DFT results

At the DFT-PBE level, GeLaSn in I-4m2, no. 119 shows a density of states within about 0.4 eV of the Fermi energy of 0.487 states/eV per atom.
At the PBE+D3(BJ) level, Ge2S3Se in P3m1, no. 156 shows a V/N of 20.0 Å^3/atom.
According to MACE-MPA-0 (machine-learned potential), SSeTe2Zn4 in P4mm, no. 99 has a maximum zone-centre vibrational frequency of the computational cell of 270.3 cm-1.
At the rSCAN level, NiSbZn in F-43m, no. 216 shows a density of states within about 0.4 eV of the Fermi energy of 0.354 states/eV per atom.
At the DFT-PBEsol level, AlSb in F-43m shows a bulk modulus B of 54 GPa. Experimentally, it has a bulk modulus of 58.2 GPa.
According to DFT-PBE, Cd2MgSe4Zn in Pm, no. 6 (1 + 1 superlattice) has a hole conductivity effective mass (directional harmonic mean) of 0.292 m_e.
At the DFT-PBEsol level, SSeZn2 in Pmn21, no. 31 shows a calculated bandgap of 1.54 eV.
According to PBE+D3, a 2D slab of dibismuth triselenide (two layers, parallel, Se over a deeper Se) has a calculated smallest direct gap of 0.519 eV.
According to PBE+rVV10L, a 2D slab of GaInSSe (two layers, parallel, Se over a hollow) has a calculated smallest direct gap of 1.279 eV.
According to GFN1-xTB (tight binding), CuPt-ordered AsGa2P in R3m, no. 160 has a V/N of 23.2 Å^3/atom.
According to HSE06@PBE, lithium bismuthate in R-3c, no. 167 has a calculated bandgap of 1.51 eV. Measurements on LiBiO3 (Pccn) find an optical gap of 1.8 eV (diffuse reflectance).
At the TPSS level, MoWGe2Si2 in P4mm (2 + 2 superlattice) (remark: doubtful: it includes the strain energy of another functional's geometry) shows a formation energy from the elements of -0.28 eV/atom.
According to DFT-r2SCAN, CoGe4Ni in R-3m, no. 166 has a formation energy from the elements of -0.08 eV/atom.
At the MACE-MPA-0 (machine-learned potential) level, YLuO3 in P3m1 (3 + 3 superlattice) shows a V/N of 13.3 Å^3/atom.
At the DFT (LDA) level, NiPdSe2Te2 in P2/m, no. 10 (1 + 1 superlattice) shows a calculated bandgap of 0.00 eV.
According to rev-vdW-DF2, a 2D slab of dibismuth tritelluride (two layers, parallel, Te over Bi) has an ionization potential (IP) of 5.23 eV.
At the rSCAN level, a sheet of MnBi2Te4 (two layers, turned 180°, Te over Bi) shows a maximum local spin moment of 4.330 μB.
According to DFT-r2SCAN, SSe2TeZn4 in P3m1, no. 156 (2 + 2 superlattice) has a hole conductivity effective mass (directional harmonic mean) of 0.324 m_e.
At the SevenNet-l3i5 (machine-learned potential) level, Se4SnTi in I-4, no. 82 (1 + 1 superlattice) shows a formation energy from the elements of -0.63 eV/atom.
At the DFT (LDA) level, Ge2HfSi2Ti in F222, no. 22 (1 + 1 superlattice) shows a density of states within about 0.4 eV of the Fermi energy of 0.360 states/eV per atom.
At the PBEsol+D3(BJ) level, F8MgSr2Zn in P4/mmm, no. 123 (2 + 2 superlattice) shows a hole conductivity effective mass (directional harmonic mean) of 2.036 m_e.
At the DFT-PBEsol level, BrIIn2 in C2/m, no. 12 (2 + 2 superlattice) shows a formation energy from the elements of -0.66 eV/atom.
According to r2SCAN+SOC, Mo4NbTaTi2 in P2/m, no. 10 (1 + 1 superlattice) has a density of states within about 0.4 eV of the Fermi energy of 0.995 states/eV per atom.
At the PBE0@PBE level, AsOsP in P2/m, no. 10 (1 + 1 superlattice) shows a calculated bandgap of 1.80 eV.